orthorhombic MoRuTi₂N₂ (Imm2, orthorhombic) by HSE06 => volume per atom 11.4 Å³ per atom
trigonal NbSi₅C₄Ge₂ (P3m1, trigonal) by r²SCAN-L => volume per atom 13.8 Å³ per atom
cubic Pd₂KH (Fd3̄m, cubic) by optB88-vdW => volume per atom 17.5 Å³ per atom
trigonal Pt₂TiS₃Se₃ (P3m1, trigonal), (0001) biaxial strain, ε = -3% by HSE06+D3(BJ) (remark: doubtful) => theoretical energy gap 0.46 eV
Ba2SnGe (Amm2), +0.75% biaxial strain in the (001) plane by r2SCAN => lowest zone-centre optic mode frequency (negative when imaginary) 65.22 cm⁻¹
monoclinic Ge₃SSeTe (Cm, monoclinic) by LDA (remark: doubtful: it includes the strain energy of another functional's geometry) => ΔEf -0.22 eV per atom
rhombohedral zirconium disulphide (R3̄m, rhombohedral) by vdW-DF-C09 => theoretical energy gap 0.49 eV [lab value: ZrS2 (P-3m1): band gap = 1.7 eV]
rhombohedral molybdenum triboride (R3̄m, rhombohedral) by CHGNet 0.3.0 (machine-learned potential) => volume per atom 9.3 Å³ per atom
cubic Ru₃IrSr₈ (Pm3̄m, cubic) by r2SCAN => volume per atom 31.3 Å³ per atom
rhombohedral InAl₄CuO₈ (R3m, rhombohedral) by SevenNet-0 (machine-learned potential) => compression modulus 183 GPa
rock-salt calcium monoselenide (Fm3̄m, cubic) by PET-OMAD-S (machine-learned potential) => VRH shear modulus G 32.33 GPa, Hill-averaged Young's modulus 79.14 GPa, elastic stiffness coefficient c11 111.3 GPa, elastic stiffness coefficient c12 16.00 GPa, elastic stiffness coefficient c44 24.83 GPa, Γ-point frequency of the computational cell's topmost phonon branch 191.8 cm⁻¹
hexagonal Al₂Pt₃La (P6/mmm, hexagonal), shear strain of +2.25% between the [0001] and [112̄0] directions by HSE06 => DOS within ~0.2 eV of EF 0.297 states/eV per atom, energy relative to the unstrained structure 2.161 meV/atom, shear stress 1.695 GPa
Nb4TiCN4 (P-6m2) by PET-OMat-S (machine-learned potential) => ΔEf -1.05 eV per atom
Ti2NiAl3 (R-3m) by PBEsol => ΔEf -0.48 eV per atom
tetragonal Co₂YSiP (I4mm, tetragonal) by PBEsol => lowest zone-centre optic mode frequency (negative when imaginary) 177.9 cm⁻¹
plattnerite (plumbic oxide), (100) biaxial strain, ε = +1.2% by PET-OMAD-S (machine-learned potential) => energy relative to the unstrained structure 1.382 meV/atom, ⟨σ∥⟩ (tension positive) 1.560 GPa
K2Li2PtO4 (C2/m) by HISS => theoretical energy gap 4.00 eV
rhombohedral Ag₂MgBa (R3̄m, rhombohedral) by HSE06 => theoretical energy gap 0.00 eV
cubic Cu₃ZnO₄ (Pm3̄m, cubic) by r²SCAN+D3(BJ) => volume per atom 9.2 Å³ per atom
rhombohedral ordered Mg₀.₅Zn₀.₅O (R3m, rhombohedral), (0001) biaxial strain, ε = -1% by HSE06@PBE => theoretical smallest direct gap 3.481 eV [lab value: Mg0.5Zn0.5O (alloy, P63mc): band gap = 4.5 eV (film)]
tetragonal Hg₃MnSe₄ (P4̄2m, tetragonal) by HSE06 => maximum atom-resolved spin moment 4.465 μB
ZrNiSi (P4/nmm) by HSE06 (remark: doubtful: it includes the strain energy of another functional's geometry) => ΔEf -0.93 eV per atom
InAl3P3Bi (P3m1), at 1.5 GPa by PET-MAD-S 1.6 (machine-learned potential) => volume per atom 23.9 Å³ per atom
rhombohedral HfSi₅C₆ (R3, rhombohedral) by DSH => theoretical energy gap 2.38 eV